MACE-MPA-0 (machine-learned potential) predicts that Si7C4Ge3 [Imm2] (-3.6% biaxial strain in the (001) plane) has an average volume per atom of 13.6 Å³ per atom.
GGA-PBE predicts that Na6MnP4 [P63mc] has an average volume per atom of 22.7 Å³ per atom.
GGA-PBEsol predicts that Ba2TiPbO6 [P4/mmm] has an average volume per atom of 14.1 Å³ per atom.
GGA-PBE predicts that ordered Zr0.5Ti0.5N [R-3m] (-1.2% isotropic strain within the (0001) plane) has an average volume per atom of 10.7 Å³ per atom.
PET-MAD-S 1.6 (machine-learned potential) gives Hf3MoC4 [R-3m] (+0.75% isotropic strain within the (0001) plane) an average volume per atom of 11.9 Å³ per atom.
GGA-PBE predicts that AlGaO3 [R32] has an average volume per atom of 9.5 Å³ per atom.
GGA-PBEsol gives TaWN2 [P3m1] (-0.8% isotropic strain within the (0001) plane) an average volume per atom of 12.1 Å³ per atom.
PET-MAD-S 1.6 (machine-learned potential) gives ordered ZrSi0.5Ge0.5 [Pmmm] an average volume per atom of 18.7 Å³ per atom.
GGA-PBE gives ScBi3O6 [R3] an average volume per atom of 15.7 Å³ per atom.
r²SCAN predicts that Ta2S5 [Cmmm] (P = 4.5 GPa) has an average volume per atom of 23.3 Å³ per atom.
GGA-PBEsol gives AuCu3Sn4 [Pmma] (-2% isotropic strain within the (001) plane) an average volume per atom of 19.2 Å³ per atom.
PET-OMat-S (machine-learned potential) gives Fe2B [I4/mcm] an average volume per atom of 9.0 Å³ per atom. Measurements on Fe2B (I4/mcm) find a volume of 9.24 Å³/atom (diffraction).
GGA-PBEsol predicts that InAl2P3 [P3m1] (-3.6% biaxial strain in the (0001) plane) has an average volume per atom of 20.9 Å³ per atom.
CHGNet 0.3.0 (machine-learned potential) gives Mn2AuZn [P4/mmm] an average volume per atom of 15.7 Å³ per atom.
EAM (force field) gives cubic titanium trialuminide an average volume per atom of 16.6 Å³ per atom.
GGA-PBEsol gives VHfCN [R3m] an average volume per atom of 10.2 Å³ per atom.
Stillinger-Weber (force field) predicts that Cd4Zn2S3Se3 [P3m1] has an average volume per atom of 24.5 Å³ per atom.
GFN1-xTB (tight binding) gives InAlPAs [R3m] an average volume per atom of 23.6 Å³ per atom.
PET-MAD-S 1.6 (machine-learned potential) predicts that cubic perovskite strontium titanium trioxide (-3% isotropic strain within the (111) plane) has an average volume per atom of 11.4 Å³ per atom. As measured, unstrained SrTiO3 (Pm-3m) has a volume of 11.91 Å³/atom (diffraction).
r²SCAN gives nickel disilicide [I4/mcm] an average volume per atom of 12.2 Å³ per atom. Experimentally, NiSi2 (Fm-3m) has a volume of 13.17 Å³/atom (diffraction).
rev-vdW-DF2 predicts that SnGe3S2Se2 [Pm] (+1.6% isotropic strain within the (001) plane) has an average volume per atom of 23.9 Å³ per atom.
PET-MAD-S 1.6 (machine-learned potential) predicts that SnGeSi4N8 [Pm] (+1.5% isotropic strain within the (001) plane) has an average volume per atom of 11.9 Å³ per atom.
GFN1-xTB (tight binding) predicts that ordered Sn0.0625Ge0.5625Si0.375 [P3m1] (uniaxial strain ε = -0.5% along [0001]) has an average volume per atom of 23.7 Å³ per atom.
GGA-PBE predicts that AgNiAsBr [R3m] (P = 1.5 GPa) has an average volume per atom of 19.8 Å³ per atom.
GGA-PBE predicts that YSc3O6 [R3] has an average volume per atom of 12.5 Å³ per atom.
vdW-DF predicts that TaSi5Ge6 [P-4m2] (P = 4 GPa) has an average volume per atom of 22.7 Å³ per atom.
bond-order (force field) gives ordered Zn0.25Cd0.75Te [P-43m] (uniaxial strain ε = -2.4% along [110]) an average volume per atom of 31.9 Å³ per atom.
GGA-PBE predicts that orthorhombic magnesium germanium nitride (-1.5% isotropic strain within the (001) plane) has an average volume per atom of 11.8 Å³ per atom.
GGA-PBE gives TbCo6Al6 [Immm] an average volume per atom of 13.6 Å³ per atom.
SevenNet-l3i5 (machine-learned potential) gives niobium-three-tin [Pm-3m] (-1% isotropic strain within the (111) plane) an average volume per atom of 19.0 Å³ per atom. Experimentally, unstrained Nb3Sn (Pm-3n) has a volume of 18.49 Å³/atom (diffraction).
GGA-PBE gives wurtzite aluminium arsenide [P63mc] (-3% isotropic strain within the (0001) plane) an average volume per atom of 22.5 Å³ per atom. Measurements on unstrained AlAs (F-43m) find a volume of 22.67 Å³/atom (diffraction).
PET-OMAD-S (machine-learned potential) gives ordered Ge0.25Si0.75C [Cm] an average volume per atom of 10.7 Å³ per atom.